Simulation summary

[DFT (PBEsol)] Cd4P2I3 in Pbca, No. 61: lattice constant a = 12.485 Å, lattice constant b = 12.946 Å, lattice constant c = 12.599 Å; vs experiment: a = 12.654, b = 12.89, c = 12.725 Å (diffraction, on the paper's own axes)
[DFT (PBE)] SrIn2As2 in P6_3/mmc, No. 194: lattice constant a = 4.301 Å, lattice constant c = 18.320 Å; vs experiment: a = 4.222, c = 18.11 Å (hexagonal EuIn2P2 type, single crystal, 200 K, single-crystal X-ray diffraction)
[r2SCAN meta-GGA] m-Li2ZrO3: formation energy = -2.96 eV/atom; vs experiment: formation enthalpy -1760.2 kJ/mol (298.15 K)
[r2SCAN+rVV10] IrSi3 in P63mc: volume = 15.3 Å³/atom; vs experiment: volume 13.57 Å³/atom (diffraction)
[MS2] YbB6 in Pm-3m, No. 221: net magnetic moment = 0.03 μB/atom
[DFT (PBEsol)] KZn4(BO3)3 in P2/c, No. 13: formation energy = -1.98 eV/atom
[rVV10] orthorhombic Ba2YCu3O7: lattice constant a = 3.841 Å, lattice constant b = 3.948 Å, lattice constant c = 11.782 Å; vs experiment: a = 3.816, b = 3.882, c = 11.655 Å (diffraction, on the paper's own axes)
[RPBE] CaSnSiO5 in C2/c: elastic constant C33 = 180 GPa, elastic constant C44 = 41.0 GPa, elastic constant C66 = 46.3 GPa
[AM05] K2Cd(CN)4 in Fd-3m: theoretical least direct gap = 6.10 eV
[r2SCAN+rVV10] rock-salt PbTe: elastic constant C33 = 125 GPa, elastic constant C44 = 15.3 GPa, elastic constant C66 = 15.3 GPa; vs experiment: C44 13 GPa (302 K, ultrasonic pulse-echo)
[RPBE] CaTe2O5 in P2_1/c, No. 14 (remark: of the electrons alone, at long wavelengths): refractive index = 1.83, birefringence = 0.197
[r2SCAN+D4] MgCu2-type ZrZn2: volume = 16.4 Å³/atom; vs experiment: volume 16.86 Å³/atom (diffraction)
[vdW-DF2] Heusler Pd2ZrIn: volume = 19.7 Å³/atom
[PBE+U] BiMn2O5 in Pbam: theoretical least direct gap = 0.56 eV; vs experiment: band gap 1.2 eV (approximate value)
[r2SCAN meta-GGA] alpha-Bi2O2(SeO3), r2SCAN-D4 optimized structure: electronic permittivity = 4.73
[revPBE] rock-salt CrN in Fm-3m, No. 225: spin moment of Cr = 2.12 μB; vs experiment: ordered moment 2.4 μB (for Cr, in the orthorhombic phase below the Néel point, by neutron diffraction)